Q: What does GAM give for PbGeSe2 (P4/nmm)?
A: The cell volume per atom is 31 Å³/atom.

Q: What does DFT (LDA) give for orthorhombic La2InGe3Al4 (Amm2)?
A: The formation energy per atom is -0.4 eV/atom.

Q: What does LDA+U give for Sr2AlBiO6 (I4/m)?
A: The conduction-band effective mass is 0.38 m_0.

Q: What does SevenNet-l3i5 (machine-learned potential) give for tetragonal Ag2CuZr (I4/mmm)?
A: The bulk modulus B0 is 116 GPa.

Task: estimate the GW (G0W0 from r2SCAN) result for monoclinic AlGaSc2N4 (P2/m) (uniaxial strain ∥ [100]: +2%) (remark: doubtful: the step to a band edge, which was taken from another method's bands, may not hold here).
Answer: calculated E_gap 2.5 eV

Q: What does GFN1-xTB (tight binding) give for CSi3Ge4 (P3m1)?
A: The electronic density of states near the Fermi level (within about 0.2 eV) is 0.133 states/eV per atom.

Task: estimate the DFT-r2SCAN result for TaRu2In (Fm-3m) (on the lattice of TaRu2Al).
Answer: electronic density of states near the Fermi level (within about 0.2 eV) 0.113 states/eV per atom

Task: estimate the PET-OMAD-S (machine-learned potential) result for C2H3CuClN (P21/m) (remark: doubtful: it includes the strain energy of another functional's geometry).
Answer: formation energy per atom -0.1 eV/atom

Task: estimate the HSE06+D3(BJ) result for trigonal Pt5Se6Te4 (P3m1).
Answer: electronic density of states near the Fermi level (within about 0.4 eV) 0.239 states/eV per atom, Hill-averaged shear modulus GH 51.73 GPa, polycrystalline Young's modulus (Hill) 129.8 GPa, elastic stiffness constant C11 215.0 GPa, elastic stiffness constant C12 72.69 GPa and elastic stiffness constant C13 56.37 GPa

Task: estimate the SevenNet-l3i5 (machine-learned potential) result for rhombohedral Zn3CdTe4 (R3m) (uniaxial strain ∥ [11-20]: +1.5%).
Answer: total energy per atom referenced to zero strain 0.995 meV per atom and σ_uniaxial (tensile > 0) 0.683 GPa

Task: estimate the SevenNet-l3i5+D3(BJ) (machine-learned potential) result for rhombohedral ZnBe4S5 (R3m).
Answer: min. optical phonon freq. at Γ (imag. as negative) 68.23 cm⁻¹

Task: estimate the DFT-PBEsol result for orthorhombic Ga2Y (Cmcm).
Answer: ρ_calc 6.138 g/cc, mean distance to the closest neighbouring atom 2.874 Å, length of lattice vector a 4.535 Å, b 14.20 Å, lattice constant c 3.837 Å and mean bond length between the Y site and its 12 nearest neighbours 3.112 Å

Task: estimate the DFT-r2SCAN result for tetragonal InAg8 (I4/mmm).
Answer: ρ_calc 10.15 g/cc, mean distance to the closest neighbouring atom 2.898 Å, length of lattice vector a 8.779 Å, lattice constant c 4.150 Å and mean bond length between the Ag site and its 12 nearest neighbours 2.927 Å

Task: estimate the DFT-r2SCAN result for tetragonal ZnAu2Cu (I-4m2).
Answer: ρ_calc 14.34 g/cc, mean distance to the closest neighbouring atom 2.704 Å, length of lattice vector a 3.825 Å, lattice constant c 8.280 Å and mean bond length between the Cu site and its 12 nearest neighbours 2.780 Å

Task: estimate the DFT-PBEsol result for monoclinic Tl2KRbCl4 (P2/m).
Answer: bulk modulus B0 20 GPa

Task: estimate the r2SCAN+D4 result for tetragonal Al2ZnAuLa (I-4m2).
Answer: cell volume per atom 20 Å³/atom

Q: What does GW (G0W0 from r2SCAN) give for orthorhombic ZrGe2C3 (Imm2)?
A: The calculated Eg^dir is 1.289 eV.

Q: What does DFT-HSE06 give for monoclinic InRb2CsBr3Cl (Pm) (-1.6% (001) biaxial strain)?
A: The calculated E_gap is 4.1 eV.

Task: estimate the DFT-r2SCAN result for monoclinic LiNaH4O2BrI (Pm).
Answer: ⟨ε∞⟩ 2.766 and mean long-wavelength refractive index 1.663

Task: estimate the DFT-PBEsol result for tetragonal Zn2CdMgS4 (I-42m).
Answer: static dielectric constant ε0 9

Task: estimate the HISS+SOC result for orthorhombic Pb2BaF6 (Immm).
Answer: calculated Eg^dir 6.489 eV

Task: estimate the DFT-r2SCAN result for rhombohedral GeSn9 (R3m) (-1.5% (0001) biaxial strain).
Answer: ε⊥ (normal to the (0001) plane) 0.786 %

Q: What does DFT-r2SCAN give for rhombohedral Hf2SrBaO6 (R3) (at 5 gigapascals)?
A: The cell volume per atom is 15 Å³/atom.

Task: estimate the DFT-r2SCAN result for rhombohedral Au3Na2KSbP (R3m) (-1.6% (0001) biaxial strain).
Answer: min. optical phonon freq. at Γ (imag. as negative) 34.21 cm⁻¹

Task: estimate the BLYP result for Ti3Pt (Pm-3n) (+1.5% shear strain between [001] and [110]).
Answer: calculated E_gap 0.0 eV
When unstrained Ti3Pt (A15, Pm-3n) is measured, the band gap is 0 eV (a metal, no gap).

Q: What does r2SCAN+D3(BJ) give for trigonal TiHf2Te6 (P-3m1) (+1% (0001) biaxial strain)?
A: The ε⊥ (normal to the (0001) plane) is -0.629 %.

Q: What does r2SCAN+D3(BJ) give for triclinic PdSe2Br2Cl4 (P-1)?
A: The calculated E_gap is 1.7 eV.

Task: estimate the DFT-PBEsol result for orthorhombic SbInO3 (Pna2_1).
Answer: transverse elastic wave velocity in the polycrystal 2.131 km/s and Debye temperature (elastic) 298.1 K

Q: What does GFN1-xTB (tight binding) give for orthorhombic silicon carbide (SiC) (Cmmm) (at 6 gigapascals) (remark: without LO-TO splitting)?
A: The highest-frequency Γ mode without LO–TO splitting is 1328 cm⁻¹.
In the lab, SiC (3-layer polytype, F-43m) at ambient pressure shows a highest zone-centre phonon of 795 cm⁻¹ (Raman).

Q: What does DFT-r2SCAN give for orthorhombic AuNb3Ta (Cmmm)?
A: The formation energy per atom is -0.1 eV/atom.

Task: estimate the DFT-PBEsol result for tetragonal Au4Nb (I4/m) (remark: without LO-TO splitting).
Answer: highest-frequency Γ mode without LO–TO splitting 166 cm⁻¹

Task: estimate the DFT-PBEsol result for trigonal Ca2SrP2 (P-3m1).
Answer: mean long-wavelength refractive index 2.633